Q: What does r2SCANh give for Be15In2Ge15N32 in P1?
A: The mean atomic volume is 9 Å^3/atom.

Task: estimate the DFT (r2SCAN) result for kyanite-type Al2GeO5 in P-1.
Answer: mean atomic volume 10 Å^3/atom

Task: estimate the r2SCANh result for Sr16W7SeO40 in Pm.
Answer: mean atomic volume 13 Å^3/atom

Q: What does DFT (r2SCAN) give for KIr2HgPb5 in I4/mcm?
A: The mean atomic volume is 29 Å^3/atom.

Task: estimate the DFT (r2SCAN) result for Cr2Zr2SiO12 in Pbcn.
Answer: mean atomic volume 16 Å^3/atom

Task: estimate the hybrid DFT (HSE06) result for Ba2SrIn2O6 in C2/c.
Answer: mean atomic volume 16 Å^3/atom

Q: What does DFT (r2SCAN) give for LaNiInH2 in Amm2?
A: The mean atomic volume is 15 Å^3/atom.

Task: estimate the DFT (r2SCAN) result for Hf6Ge7Se7 in Amm2.
Answer: mean atomic volume 20 Å^3/atom

Q: What does r2SCAN+U+rVV10 give for Cu2Ti5O12 in P21/c?
A: The mean atomic volume is 10 Å^3/atom.

Q: What does hybrid DFT (HSE06) give for YSc7V7O28(NO4) in Fmm2?
A: The mean atomic volume is 12 Å^3/atom.

Task: estimate the r2SCAN+rVV10 result for AgReTe4 in P21/c.
Answer: mean atomic volume 25 Å^3/atom

Task: estimate the r2SCAN+rVV10 result for Na2BiInTe4 in R-3m.
Answer: mean atomic volume 31 Å^3/atom

Q: What does HSE06+D3 give for CsW6O16F5 in P1?
A: The mean atomic volume is 15 Å^3/atom.

Task: estimate the r2SCAN+rVV10 result for Ag2ZnSnTe3S in Cm.
Answer: mean atomic volume 29 Å^3/atom

Q: What does DFT (r2SCAN) give for HoOs2B2 in Fddd?
A: The mean atomic volume is 14 Å^3/atom.

Q: What does DFT (r2SCAN) give for NaMg2Al2PTe4 in P21?
A: The mean atomic volume is 30 Å^3/atom.

Task: estimate the r2SCAN+U result for Cu2Ni2Mo3O12 in C2/c.
Answer: mean atomic volume 13 Å^3/atom

Task: estimate the r2SCAN+rVV10 result for AlP in Pbca.
Answer: mean atomic volume 21 Å^3/atom

Task: estimate the DFT (r2SCAN) result for CsSc2Si2Te2 in P-3m1.
Answer: mean atomic volume 27 Å^3/atom

Experiment gives Ti3Ga (P63/mmc) a volume of 16.54 Å³/atom (diffraction).
Q: What does DFT (r2SCAN) give for Ti3Ga in I4/mmm?
A: The mean atomic volume is 16 Å^3/atom.

Q: What does DFT (r2SCAN) give for Sc4Zr5W2C8 in C2/m?
A: The mean atomic volume is 16 Å^3/atom.

Task: estimate the DFT (r2SCAN) result for Ti2GaGeSbTe in P-4m2.
Answer: mean atomic volume 19 Å^3/atom

Q: What does r2SCAN+rVV10 give for Cs2RbIn2AlSe6 in C2?
A: The mean atomic volume is 33 Å^3/atom.

Q: What does DFT (r2SCAN) give for Zr19TiSb12N3Te in P312?
A: The mean atomic volume is 21 Å^3/atom.

Task: estimate the DFT (r2SCAN) result for BaIrZn2 in Cmcm.
Answer: mean atomic volume 23 Å^3/atom

Task: estimate the DFT (r2SCAN) result for ZnBeTe2 in R3m.
Answer: mean atomic volume 26 Å^3/atom

Task: estimate the r2SCAN+U result for TiSnO3 in P42/n.
Answer: mean atomic volume 15 Å^3/atom

Q: What does r2SCAN+rVV10 give for CuAlSeS in I212121?
A: The mean atomic volume is 20 Å^3/atom.

Task: estimate the DFT (r2SCAN) result for Zn3Ga2N4 in P63/mmc.
Answer: mean atomic volume 12 Å^3/atom

Task: estimate the DFT (r2SCAN) result for Ba24ThZr2RuO32 in P4/mmm.
Answer: mean atomic volume 21 Å^3/atom

Task: estimate the r2SCAN+rVV10 result for Pr2ZrS5 in Pnma.
Answer: mean atomic volume 22 Å^3/atom

Task: estimate the DFT (r2SCAN) result for BaCePd2 in Pmmn.
Answer: mean atomic volume 28 Å^3/atom